{"compound": "Cr₅S₃Cl₄", "space_group": "P1, triclinic", "method": "r2SCAN+rVV10", "mean atomic volume [Å³ per atom]": 19.2}
{"compound": "BeB₂O₄", "space_group": "Cc, monoclinic", "system": "spin-restricted", "method": "r²SCAN", "mean atomic volume [Å³ per atom]": 7.1}
{"compound": "Li₈Sm₃Hg₅", "space_group": "C2, monoclinic", "method": "r²SCAN", "formation energy from the elements [eV per atom]": -0.32}
{"compound": "NaMgBO₃", "space_group": "C2/c, monoclinic", "method": "r²SCAN", "mean atomic volume [Å³ per atom]": 9.9, "lab value": "volume 10.02 Å³/atom (295 K, diffraction)"}
{"compound": "La₃Tm₃AuBi₂", "space_group": "P-62m, hexagonal", "method": "r²SCAN", "theoretical density [g/cm3]": 9.27, "ΔE vs. competing phases [meV atom⁻¹]": 48, "D(E_F) [per eV per atom]": 0.82}
{"compound": "CNBr", "space_group": "Pmmn", "method": "r2SCAN+D4", "magnetization M [μB per atom]": 0.00}
{"compound": "Li₅Co₃As₄", "space_group": "P-42m, tetragonal", "method": "r²SCAN", "mean atomic volume [Å³ per atom]": 14.9}
{"compound": "Fe₂O₃ (iron(III) oxide)", "space_group": "Pmn2₁, orthorhombic", "method": "r2SCAN+U", "formation energy from the elements [eV per atom]": -1.59, "lab value": "Fe2O3 (R-3c): formation enthalpy -820 kJ/mol (heated to 1000 C)"}
{"compound": "Ca₂MnO₃", "space_group": "C2/m, monoclinic", "method": "r2SCAN+U", "formation energy from the elements [eV per atom]": -2.83}
{"compound": "Rb₂OsTaO₆", "space_group": "Fm-3m, cubic", "method": "r²SCAN", "theoretical density [g/cm3]": 8.36, "E_coh per atom [eV per atom]": 5.55, "D(E_F) [per eV per atom]": 0.097}
{"compound": "Zr₂N₂S", "space_group": "P-3m1, trigonal", "method": "diffusion Monte Carlo on cohesion (with LDA's fixed nodes)", "diffusion Monte Carlo cohesive energy [eV per atom]": 6.94}
{"compound": "SrNiPd₄Sb₃", "space_group": "Cmcm, orthorhombic", "method": "r²SCAN", "formation energy from the elements [eV per atom]": -0.58}
{"compound": "β-gallium(II) sulfide", "method": "r2SCAN+rVV10", "magnetization M [μB per atom]": 0.00}
{"compound": "Fe₆Ge₂P", "space_group": "P-62m, hexagonal", "method": "r²SCAN", "magnetization M [μB per atom]": 1.41}
{"compound": "TiMnB", "space_group": "P-62m", "method": "r²SCAN", "mean atomic volume [Å³ per atom]": 10.9}
{"compound": "ScCo₅", "space_group": "F-43m, cubic", "method": "r²SCAN", "formation energy from the elements [eV per atom]": -0.09}